{"formula": "TiWO4", "sg": "P-4m2", "xc": "DFT (PBEsol)", "heat of formation [eV per atom]": -2.28}
{"formula": "Mg2Pb", "sg": "Fm-3m", "xc": "RPBE", "density of states within about 0.2 eV of the Fermi energy [states/eV per atom]": 0.084}
{"formula": "NbFeSe4", "sg": "P-6m2", "xc": "DFT-LDA", "density of states within about 0.2 eV of the Fermi energy [states/eV per atom]": 0.726, "spin polarisation of the electronic states near the Fermi level [%]": -13.82, "maximum atom-resolved spin moment [Bohr magnetons]": 1.637}
{"formula": "trigonal tellurium", "sg": "P3121", "case": "+2% biaxial strain in the (0001) plane, other dimensions held", "experiment": "unstrained Te (P3221): highest zone-centre phonon 142 cm⁻¹ (Raman)", "xc": "CHGNet 0.3.0 (machine-learned potential)", "remark": "doubtful: it relaxed to a cell whose proportions differ from the given one's by over 8%; without LO-TO splitting", "highest phonon wavenumber at q = 0 (without LO–TO splitting) [cm-1]": 125}
{"formula": "Hg4ScY3", "sg": "Im-3m", "xc": "DFT (PBE)", "D_calc [g/cm^3]": 9.261, "⟨d_NN⟩ [Å]": 3.189, "lattice parameter a [Å]": 7.365, "avg. NN distance at the Hg site (8 neighbors) [Å]": 3.189}
{"formula": "ZnCoO2", "sg": "P3m1", "xc": "r2SCAN meta-GGA", "remark": "not the ground state; doubtful: it includes the strain energy of another functional's geometry", "heat of formation [eV per atom]": -1.35}
{"formula": "Cd2HgSTe2", "sg": "P3m1", "xc": "PET-OMat-S (machine-learned potential)", "remark": "without LO-TO splitting", "highest phonon wavenumber at q = 0 (without LO–TO splitting) [cm-1]": 243}
{"formula": "MoTi2S4Se2", "case": "isolated sheet", "xc": "PW91", "remark": "doubtful", "EA [eV]": 6.14}
{"formula": "MoW2O9", "sg": "Cmmm", "case": "+1% biaxial strain in the (001) plane", "xc": "DFT (PBE)", "calculated direct band gap [eV]": 0.922}
{"formula": "sphalerite zinc telluride", "experiment": "volume 28.22 Å³/atom (diffraction)", "xc": "PBE+D3(BJ)", "mean atomic volume [Å³/atom]": 28.6}
{"formula": "In3Ga2AlP6", "sg": "Cm", "case": "on the lattice of In3Ga2AlAs6", "xc": "PBEsol+D3(BJ)", "calculated band gap [eV]": 0.23}
{"formula": "HfZrO4", "sg": "P-4m2", "case": "-1.6% biaxial strain in the (001) plane", "xc": "HSE06@PBE", "calculated band gap [eV]": 6.35}